DFT results

WC gives a (001)-oriented TaAg surface (P4/nmm, no. 129) (film thickness 18.1 Å) a density of states within about 0.2 eV of the Fermi level of 1.081 states/eV per atom.

DFT (PBE) predicts that a (101)-oriented BaIr2P2 surface (I4/mmm, no. 139) (film thickness 11.3 Å) has a density of states within about 0.2 eV of the Fermi level of 0.377 states/eV per atom.

r2SCAN+D4 predicts that In (Im-3m) has a density of states within about 0.2 eV of the Fermi level of 0.454 states/eV per atom and a mean Fermi velocity of 15.68 10⁵ m/s.

DFT (PBE) predicts that a (0001)-oriented WCoAl surface (P3112, no. 151) (film thickness 10.7 Å) has a density of states within about 0.2 eV of the Fermi level of 0.633 states/eV per atom.

DFT (PBEsol) gives a (11-20)-oriented hexagonal close-packed zirconium surface (film thickness 11.1 Å) a density of states within about 0.2 eV of the Fermi level of 1.125 states/eV per atom.

DFT (PBE) gives a (11-20)-oriented PrHg2 surface (P6/mmm, no. 191) (film thickness 5.1 Å) (remark: not the ground state) a density of states within about 0.2 eV of the Fermi level of 2.505 states/eV per atom, a spin polarisation near the Fermi level of 55.95 % and a largest spin moment on one atom of 2.396 μB.

AM05 gives zincblende SnGe (remark: doubtful) a density of states within about 0.2 eV of the Fermi level of 0.043 states/eV per atom.

DFT (PBEsol) gives a (100)-oriented titanium monosilicide surface (Cmmm, no. 65) (film thickness 5.4 Å) a density of states within about 0.2 eV of the Fermi level of 0.918 states/eV per atom.

WC predicts that a (001)-oriented chromium monosilicide surface (P213, no. 198) (film thickness 9.1 Å) (remark: doubtful) has a density of states within about 0.2 eV of the Fermi level of 0.991 states/eV per atom.

PW91 predicts that a (010)-oriented IrCuGe2 surface (Pnnm, no. 58) (film thickness 9.8 Å) has a density of states within about 0.2 eV of the Fermi level of 0.546 states/eV per atom.

r2SCAN+rVV10 gives a (100)-oriented TiCoNiSi6 surface (I4mm, no. 107) (film thickness 5.5 Å) (remark: doubtful) a density of states within about 0.2 eV of the Fermi level of 0.440 states/eV per atom.

DFT (PBEsol) gives RhCo (P-6m2, no. 187) a density of states within about 0.2 eV of the Fermi level of 1.218 states/eV per atom, a mean Fermi velocity of 3.381 10⁵ m/s, a spin polarisation near the Fermi level of -3.88 %, a shear modulus (Hill average) of 125.2 GPa, a Young's modulus (Hill average) of 320.5 GPa and an elastic constant C11 of 435.9 GPa.

DFT (PBE) gives rammelsbergite (nickel diarsenide) a density of states within about 0.2 eV of the Fermi level of 0.407 states/eV per atom.

PW91 gives B2 nickel monoaluminide (Pm-3m, no. 221) a density of states within about 0.2 eV of the Fermi level of 0.407 states/eV per atom and a mean Fermi velocity of 7.457 10⁵ m/s.

DFT (PBE) gives a (001)-oriented orthorhombic rhodium germanide surface (film thickness 13.0 Å) a density of states within about 0.2 eV of the Fermi level of 0.485 states/eV per atom.

DFT (PBE) predicts that a (100)-oriented Co3Pd surface (Imm2, no. 44) (film thickness 5.1 Å) has a density of states within about 0.2 eV of the Fermi level of 1.214 states/eV per atom, a spin polarisation near the Fermi level of -74.19 % and a largest spin moment on one atom of 1.970 μB.

DFT (PBEsol) predicts that MgAg (R-3m, no. 166) has a density of states within about 0.2 eV of the Fermi level of 0.315 states/eV per atom, a mean Fermi velocity of 11.24 10⁵ m/s, a shear modulus (Hill average) of 21.58 GPa, a Young's modulus (Hill average) of 58.67 GPa, an elastic constant C11 of 113.1 GPa and an elastic constant C12 of 50.16 GPa.

r2SCAN meta-GGA predicts that a (110)-oriented B2 ruthenium aluminide surface (film thickness 16.8 Å) has a density of states within about 0.2 eV of the Fermi level of 0.828 states/eV per atom.

r2SCAN meta-GGA predicts that a (111)-oriented iron surface (Fm-3m, no. 225) (film thickness 11.8 Å) (remark: doubtful) has a density of states within about 0.2 eV of the Fermi level of 1.859 states/eV per atom.

DFT (PBE) predicts that the (0001) surface of Fe2O3 (R-3c) (6.6 Å film) has a density of states within about 0.2 eV of the Fermi level of 0.779 states/eV per atom, a spin polarisation near the Fermi level of -99.04 % and a largest spin moment on one atom of 3.567 μB.

DFT-LDA gives a (100)-oriented α-zirconium monosilicide surface (Pnma, no. 62) (film thickness 6.9 Å) a density of states within about 0.2 eV of the Fermi level of 0.577 states/eV per atom.

r2SCAN meta-GGA gives a (001)-oriented Pt2Mo-type VNi2 surface (film thickness 18.8 Å) a density of states within about 0.2 eV of the Fermi level of 1.003 states/eV per atom.

DFT (PBE) predicts that a (110)-oriented TaTiC2 surface (P4/mmm, no. 123) (film thickness 6.6 Å) has a density of states within about 0.2 eV of the Fermi level of 0.288 states/eV per atom.

DFT (PBEsol) predicts that the (001) surface of YB12 (Fm-3m) (7.5 Å film) has a density of states within about 0.2 eV of the Fermi level of 0.308 states/eV per atom.

r2SCAN+rVV10 gives a (010)-oriented CrTiHfN3 surface (Imm2, no. 44) (film thickness 8.6 Å) a density of states within about 0.2 eV of the Fermi level of 0.224 states/eV per atom, a spin polarisation near the Fermi level of -48.23 % and a largest spin moment on one atom of 3.390 μB.

RPBE predicts that a (110)-oriented monoclinic cobalt monogermanide surface (C2/m, no. 12) (film thickness 10.7 Å) has a density of states within about 0.2 eV of the Fermi level of 0.795 states/eV per atom.

DFT (PBE) gives kagome iron germanide a density of states within about 0.2 eV of the Fermi level of 0.787 states/eV per atom, a spin polarisation near the Fermi level of -49.56 % and a largest spin moment on one atom of 1.410 μB. Experimentally, it has an ordered moment of 1.7 μB (for Fe, roughly).

DFT (PBE) gives the (100) surface of ZrTiGeSi3 (C2) (4.4 Å film) a density of states within about 0.2 eV of the Fermi level of 0.523 states/eV per atom.

DFT-LDA gives a (110)-oriented MoGeSi surface (I4mm, no. 107) (film thickness 9.1 Å) a density of states within about 0.2 eV of the Fermi level of 0.545 states/eV per atom.

optB88-vdW predicts that the (100) surface of NiSi (Pmmn) (8.8 Å film) has a density of states within about 0.2 eV of the Fermi level of 0.386 states/eV per atom.

DFT (PBEsol) gives a (11-20)-oriented EuGe2-type calcium disilicide surface (film thickness 7.8 Å) a density of states within about 0.2 eV of the Fermi level of 0.383 states/eV per atom.

r2SCAN meta-GGA predicts that CoPtSi4 (R-3m) has a density of states within about 0.2 eV of the Fermi level of 0.178 states/eV per atom.